First-principles data

Task: estimate the DFT-r2SCAN result for Hf1 N4 Sc4 Zr1 (C2/m).
Answer: density of states within about 0.4 eV of the Fermi energy 0.452 states/eV per atom, maximum phonon frequency at Γ (simulation cell) 532.6 cm⁻¹ and ΔH<sub>mix</sub> relative to Sc<sub>2</sub>ZrN<sub>2</sub> (Immm) and Sc<sub>2</sub>HfN<sub>2</sub> (Immm) -0.615 meV/atom

Task: estimate the optPBE-vdW result for NbO2 (R3m).
Answer: density of states within about 0.2 eV of the Fermi energy 0.802 states/eV per atom and mean magnitude of the group velocity on the Fermi surface 2.159 10⁵ m/s

Q: What does DFT-PBEsol give for Rb2PdF5 (P4/mmm) (at 5 GPa)?
A: The wavenumber of the lowest-lying optical phonon at the Brillouin zone centre (negative if imaginary) is 71.80 cm⁻¹.

Task: estimate the DFT-PBEsol result for C1 N1 Ta2 V2 (Imm2) (remark: doubtful).
Answer: λ 0.878 and mean free path of electrons at room temperature 1.263 nm

Q: What does SevenNet-0 (machine-learned potential) give for Ta5Mo (P-3m1)?
A: The G<sub>Hill</sub> is 18.75 GPa, the polycrystalline Young's modulus (Hill) is 54.59 GPa, the elastic stiffness c11 is 231.4 GPa, the elastic stiffness c12 is 195.5 GPa, the elastic stiffness c13 is 190.2 GPa and the elastic stiffness c33 is 223.8 GPa.

Q: What does DFT-r2SCAN give for YNbO<sub>4</sub> (yttrium niobate) (I4<sub>1</sub>/amd)?
A: The computed direct band gap is 4.607 eV.
In experiments on YNbO4 (monoclinic fergusonite, C2/c), the band gap is 4.55 eV (powder, UV-vis diffuse reflectance).

Task: estimate the SCAN+rVV10 result for Sr2SnI6 (C2/m) (+1.5% biaxial strain in the (001) plane).
Answer: computed bandgap energy 2.52 eV

Q: What does rev-vdW-DF2 give for NbMoS3Se (P3m1) (-0.75% uniaxial strain along [11-20])?
A: The volume per atom is 19.4 A^3/atom.

Task: estimate the DFT-r2SCAN result for Ba3 Ge16 Sr5 (Pm).
Answer: m<sub>e</sub>* 0.28 m_0

Q: What does PET-OMAD-S (machine-learned potential) give for Au1 Ga6 La1 (P4/mmm) (pressure: 10 GPa)?
A: The wavenumber of the lowest-lying optical phonon at the Brillouin zone centre (negative if imaginary) is 25.13 cm⁻¹.

Task: estimate the DFT-r2SCAN result for Au1 Mo1 Ti2 (Fm-3m).
Answer: a-axis lattice constant 6.349 angstrom, crystallographic density D<sub>x</sub> 10.09 g/cm3 and avg. NN distance r<sub>NN</sub> 2.749 angstrom

Q: What does SCAN+rVV10 give for Al3 In1 P2 Sb2 (Cm)?
A: The reciprocal of the direction-averaged inverse hole effective mass is 0.260 m_0.

Task: estimate the PBEsol+D3 result for As1 Na1 Sr1 (F-43m).
Answer: wavenumber of the lowest-lying optical phonon at the Brillouin zone centre (negative if imaginary) 150.7 cm⁻¹

Task: estimate the r2SCAN+D3(BJ) result for Cd1 Hg4 S8 Zn3 (R3m) (remark: doubtful: it includes the strain energy of another functional's geometry).
Answer: ΔE<sub>f</sub> -0.59 eV/atom

Q: What does DFT-HSE06 give for Cs1 F4 O2 Os1 Rb1 (Cm) (-1.5% (001) biaxial strain)?
A: The computed direct band gap is 3.171 eV.

Q: What does DFT-PBEsol give for Cd1 Mg1 S3 Sn1 (P3m1) (+1% (11-20) biaxial strain)?
A: The computed direct band gap is 1.142 eV.

Task: estimate the BEEF-vdW result for Ag1 Cs2 Cu3 K2 (Pmm2).
Answer: density of states within about 0.4 eV of the Fermi energy 0.365 states/eV per atom and ΔH<sub>mix</sub> relative to Cs<sub>4</sub>Cu<sub>3</sub>Ag (Pmm2) and K<sub>4</sub>Cu<sub>3</sub>Ag (Pmm2) 12.81 meV/atom

Task: estimate the DFT-HSE06 result for Na2PtSe2 (Cmc21) (+1.2% uniaxial strain along [010]).
Answer: computed direct band gap 2.439 eV, energy relative to the unstrained structure 0.300 meV/atom and axial stress under uniaxial loading (tensile positive) 0.350 GPa

Q: What does SevenNet-l3i5+D3(BJ) (machine-learned potential) give for Ge1 Na1 Sb1 (R3m) (remark: doubtful: it relaxed to a cell whose proportions differ from the given one's by over 8%)?
A: The volume per atom is 26.9 A^3/atom.

Q: What does rev-vdW-DF2 give for Ca3 Se1 Te2 (Immm) (remark: doubtful)?
A: The m<sub>e</sub>* is 0.34 m_0.

Q: What does DFT-PBEsol give for Li4 S4 Se1 Te1 (C2/m)?
A: The volume per atom is 18.6 A^3/atom.

Q: What does DFT-PBEsol give for Ag3 Na1 Te4 Zr1 (P-43m) (remark: without LO-TO splitting)?
A: The highest-frequency Γ mode without LO–TO splitting is 238 cm⁻¹.

Task: estimate the DFT-HSE06 result for In1 Sc2 Zr1 (Pmmm).
Answer: mean magnitude of the group velocity on the Fermi surface 2.918 10⁵ m/s

Q: What does HISS give for BaCuSnGe2 (I4mm)?
A: The volume per atom is 23.2 A^3/atom.